Simulation summary

Calculations on PbMgS2 (P3m1, trigonal) with MACE-MPA-0 (machine-learned potential) yield a minimum optical phonon frequency ω_min at the Γ point (imaginary modes negative) of 38.64 1/cm.
Calculations on YTaO4 (C2/m, monoclinic) (under uniaxial strain of -3% in the [100] direction, other dimensions fixed) with DFT-PBE yield a ⟨d_NN⟩ of 1.970 Å, a minimum first-shell coordination distance d_min of Ta of 1.843 Å and a longest center-to-vertex distance in the Ta coordination polyhedron of 2.245 Å.
Calculations on ZrPtS4 (C2/m, monoclinic) with DFT (r2SCAN) yield a calculated lowest direct band-gap energy E_dir of 1.018 eV.
Calculations on AlB2-type ZrB2 (-1.2% (0001) biaxial strain) with DFT-PBE yield a minimum optical phonon frequency ω_min at the Γ point (imaginary modes negative) of 455.9 1/cm.
Calculations on Fe3Ni2 (C2/m) (-1.2% biaxial strain in the (100) plane) with EAM (force field) (remark: doubtful: this method may have relaxed the cell to another structure than the given one) yield a strain energy per atom of 2.918 meV per atom and an average in-plane normal stress (+ tensile, − compressive) of -3.317 GPa.
Calculations on C (Fd-3m) with revTPSS yield a Poisson's ratio ν_H in the Hill approximation of 0.077, an empirically predicted hardness H_V of 78.57 GPa, a polycrystalline longitudinal sound velocity of 17.92 km s⁻¹, a transverse wave speed c_T in a polycrystalline solid of 12.13 km s⁻¹ and a Debye characteristic temperature from elastic data of 2214 K. Experiment gives C (Fd-3m) a Poisson's ratio of 0.07 (diamond, CVD), a Vickers hardness of 7000 kgf/mm² (diamond), a longitudinal speed of sound of 17.5 km/s (diamond), a transverse speed of sound of 12.35 km/s (295 K, Voigt-Reuss-Hill average of measured elastic constants) and a Debye temperature of 1860 K (diamond, 3-layer polytype, calorimetric, fitted where Cm = half of 3R).
With DFT-PBE, we obtain for Mg2ZnO3 (Immm, orthorhombic) (ε_biax = +4.5% in the (001) plane, all other strains zero) (remark: doubtful) a hole effective mass m_h* harmonically averaged over directions of 2.962 m_0.
Calculations on P4SeS5 (Cm, monoclinic) (at 0.5 GPa) with PBE+D3(BJ) yield a minimum optical phonon frequency ω_min at the Γ point (imaginary modes negative) of 57.72 1/cm.
With MACE-MPA-0 (machine-learned potential), we obtain for YInGa2O6 (P-3m1, trigonal) a G_H of 69.24 GPa, a Young's modulus (Voigt–Reuss–Hill average) of 181.8 GPa, a second-order elastic constant C11 of 233.6 GPa, a second-order elastic constant C12 of 120.1 GPa, a second-order elastic constant C13 of 127.8 GPa and a second-order elastic constant C33 of 235.4 GPa.
With PET-OMAD-S (machine-learned potential), we obtain for HfSnTe4 (Imma) a ΔH_f of -0.44 eV/atom.
With DFT-PBEsol, we obtain for Cd4SiS6 (Cc, monoclinic) (shear strain of +3.6% between the [010] and [100] directions) a calculated energy band gap of 1.39 eV. When unstrained Cd4SiS6 (monoclinic, Cc) is measured, the band gap is 2.75 eV.
With DFT (r2SCAN), we obtain for HgCrSbO4 (Pnma, orthorhombic) a calculated E_CBM − E_VBM over the mesh k-points only (may exceed the true E_g, taken as 0 if below 0.1 eV) of 0.00 eV.
Calculations on VGaP (P-62m, hexagonal) with MACE-MPA-0 (machine-learned potential) (remark: without LO-TO splitting) yield a highest Γ-point phonon frequency of 402 1/cm.
With BLYP, we obtain for CaLiNiP2 (I-4m2) a DOS near E_F (about ±0.2 eV) of 0.306 states/eV per atom.
Calculations on YSc2InN4 (I-4m2, tetragonal) with MACE-MPA-0 (machine-learned potential) (remark: without LO-TO splitting) yield a highest Γ-point phonon frequency of 492 1/cm.
Calculations on Na2TaNbO6 (Amm2, orthorhombic) (uniaxial strain ε = +1.6% along [010]) with DFT-PBE yield a cell volume per atom of 12.8 Å³ per atom.
With DFT (LDA), we obtain for a nanosheet of PbTe a ⟨d_NN⟩ of 2.979 Å, a separation of the outermost nuclei along the surface normal of 3.305 Å, a lattice parameter a of 4.512 Å and a mean distance between the lead site and the 5 closest atoms of 3.161 Å.
Calculations on Al2Pd3 (Fmmm, orthorhombic) with DFT (r2SCAN) yield a DOS near E_F (about ±0.4 eV) of 0.319 states/eV per atom.
Calculations on w-BN (P63mc) (-1% biaxial strain in the (10-10) plane) with HSE06@PBE yield a calculated lowest direct band-gap energy E_dir of 9.960 eV. Measurements on BN (hexagonal (layered), P63/mmc) find a smallest direct gap of 6.42 eV (film, 300 K, photocurrent excitation spectroscopy).
Calculations on ScB5P6 (Amm2, orthorhombic) with GFN1-xTB (tight binding) yield a cell volume per atom of 15.4 Å³ per atom.
Calculations on PbGeP2 (I-42d, tetragonal) with DFT-PBE yield a second-order elastic constant C11 of 109.3 GPa, a second-order elastic constant C12 of 53.82 GPa, a second-order elastic constant C13 of 36.47 GPa, a second-order elastic constant C33 of 36.20 GPa and a second-order elastic constant C44 of 20.26 GPa.
With MACE-MPA-0 (machine-learned potential), we obtain for NaBiH6 (R-3, rhombohedral) (-0.75% (0001) biaxial strain) a cell volume per atom of 14.4 Å³ per atom.
Calculations on TaMo3N4 (R-3m, rhombohedral) (at 1.5 GPa) with PET-OMat-S (machine-learned potential) yield a cell volume per atom of 10.3 Å³ per atom.
Calculations on 4H-Ge (P63/mmc, hexagonal) (ε_biax = +3% in the (10-10) plane, all other strains zero) with GFN1-xTB (tight binding) yield a strain energy per atom of 20.15 meV per atom and an average in-plane normal stress (+ tensile, − compressive) of 4.057 GPa.